Computed values

rocksalt CeN was studied in PET-OMat (a learned potential that was trained on PBE), at its own relaxed structure and not DFT's, where its formation enthalpy equals -1.5 eV per atom. When it is measured, the formation enthalpy is -78.2 kcal/mol (298 K).

Within BEEF-vdW, orthorhombic Ag₈SiS₆ (remark: it relaxed far from the starting structure) is found to have a formation enthalpy of -0.2 eV per atom.

Within PBE0, rocksalt ZrN [Fm3̄m] is found to have a formation enthalpy of -1.8 eV per atom. In the lab, it shows a formation enthalpy of -372 kJ/mol, or -1.928 eV/atom (298 K).

orthorhombic CsBi₃Se₅ [Pnma] was studied in optB88-vdW, where its formation enthalpy equals -0.6 eV per atom.